When gallium nitride (GaN) is calculated with PBE, the theoretical smallest direct gap is 1.683 eV. Measurements on it find a band gap of 3.39 eV (300 K).

We ran rSCAN on trigonal Sc2GaN3 (#164) and found that its theoretical smallest direct gap is 2.375 eV.

When an isolated sheet of magnesium bromide (MgBr2) is calculated with HSE06@PBE, the theoretical smallest direct gap is 5.703 eV.

When RbNaHI (P4mm) (+2% uniaxial strain along [001], other dimensions held) is calculated with PBE+D3, the theoretical smallest direct gap is 3.673 eV.

When monoclinic zirconium trisulfide (ZrS3) (#11) is calculated with HSE06, the theoretical smallest direct gap is 2.079 eV. When it is measured, the smallest direct gap is 2.57 eV (ZrSe3 type, single crystal, E perpendicular to b, optical absorption).

We ran PBE on orthorhombic MgPbO2 (#38) (ε_biax = -1.5% in the (010) plane, all other strains zero) and found that its theoretical smallest direct gap is 1.076 eV.

When rhombohedral ScBi2GaO6 (#148) (ε_biax = -3% in the (0001) plane) is calculated with HSE06, the theoretical smallest direct gap is 3.713 eV.

We ran HSE06@PBE on monoclinic ordered Ta0.75Nb0.25NO (#8) and found that its theoretical smallest direct gap is 3.584 eV.

We ran HSE06@PBE on monoclinic ruthenium tetroxide (RuO4) (#15) (external pressure of 4 GPa) and found that its theoretical smallest direct gap is 3.568 eV.

We ran HSE06 on Mn2P2S3Se3 (R3) (+1% biaxial strain in the (0001) plane, other dimensions held) and found that its theoretical smallest direct gap is 2.634 eV and its largest spin moment on one atom is 4.474 μB. In experiments on unstrained MnPS1.5Se1.5 (alloy, layered rhombohedral, MnPSe3 type, R-3), the ordered moment is 4.37 μB (for Mn, 15 K, neutron magnetic PDF).

We ran PBEsol on tetragonal ordered Ca0.5Sr0.5SnO3 (#123) (external pressure of 12 GPa) and found that its theoretical smallest direct gap is 2.459 eV.

We ran PBE on HfTeF2 (P4/mmm) (+1% biaxial strain in the (001) plane) and found that its theoretical smallest direct gap is 0.276 eV.

When Ga5P3As2 (R3m) (-3% uniaxial strain along [1-100]) is calculated with vdW-DF2, the theoretical smallest direct gap is 0.614 eV. In experiments on GaP0.6As0.4 (alloy, F-43m), the smallest direct gap is 2.16 eV (polycrystal, 1e+17 carriers per cm³, 300 K, electroreflectance).

We ran GW (G₀W₀@PBE) on h-boron nitride (uniaxial strain ε = +0.8% along [1-100]) and found that its theoretical smallest direct gap is 5.070 eV. When BN (hexagonal (layered), P63/mmc) is measured, the smallest direct gap is 6.42 eV (film, 300 K, photocurrent excitation spectroscopy).

We ran HSE06@PBE on 3C-SiC (F-43m) (+0.5% biaxial strain in the (001) plane) and found that its theoretical smallest direct gap is 5.746 eV. In experiments on unstrained SiC (3C, F-43m), the smallest direct gap is 5.8 eV (X5v-X1c critical point transition, assigned with band calculation, reflectivity).

We ran HSE06@PBE on InAl2P3 (I-4m2) and found that its theoretical smallest direct gap is 2.524 eV.

We ran HSE06 on cubic aluminum nitride (AlN) (#216) and found that its theoretical smallest direct gap is 5.345 eV. Experimentally, AlN (F-43m) has a smallest direct gap of 5.93 eV (film, spectroscopic ellipsometry).

We ran GW (G₀W₀@PBE) on trigonal Mg2ZnO3 (#164) (ε_biax = +0.75% in the (0001) plane) and found that its theoretical smallest direct gap is 5.064 eV.

When monoclinic ordered Hf0.25Zr0.25Ti0.5O2 (#6) is calculated with HSE06, the theoretical smallest direct gap is 4.497 eV.

When orthorhombic SnSrZr2O6 (#38) is calculated with PBEsol, the theoretical smallest direct gap is 3.328 eV.

When HfSe2 (P42/nmc) is calculated with PBE, the theoretical smallest direct gap is 0.238 eV. Measurements on HfSe2 (1T, P-3m1) find a smallest direct gap of 2.02 eV (reflectivity).

We ran PBEsol on trigonal InGa2P2As (#156) and found that its theoretical smallest direct gap is 0.650 eV.

We ran AM05 on tetragonal Li4AsH (#88) (uniaxial strain ε = -0.75% along [001]) and found that its theoretical smallest direct gap is 1.401 eV.

We ran LDA on monoclinic ordered In0.5Ga0.5AlSe3 (#8) and found that its theoretical smallest direct gap is 1.244 eV.

When HfZrGe2O8 (Cm) is calculated with PBEsol0, the theoretical smallest direct gap is 6.141 eV.

When trigonal Pb3SSeTe (#156) is calculated with HSE06@PBE, the theoretical smallest direct gap is 0.628 eV.

We ran PBE0@PBE on t-hafnium oxide (external pressure of 8 GPa) and found that its theoretical smallest direct gap is 7.310 eV. Experimentally, HfO2 (monoclinic, P21/c) at ambient pressure has a smallest direct gap of 5.61 eV (powder, 300 K, diffuse reflectance).

When tetragonal CaLaAlO4 (#107) is calculated with LDA, the theoretical smallest direct gap is 3.320 eV.

We ran BLYP on cubic perovskite silver niobate and found that its theoretical smallest direct gap is 1.547 eV. In experiments on AgNbO3 (Pbcm), the band gap is 2.8 eV (polycrystal, UV-vis absorption).

When rhombohedral ordered AlAs0.25Sb0.75 (#160) is calculated with PBE+SOC, the theoretical smallest direct gap is 0.256 eV.

We ran PBE0@PBE on YAlSe3 (R32) (-3% biaxial strain in the (0001) plane) and found that its theoretical smallest direct gap is 2.748 eV.

When tetragonal Sn4ZnS5 (#139) is calculated with HSE06, the theoretical smallest direct gap is 1.148 eV.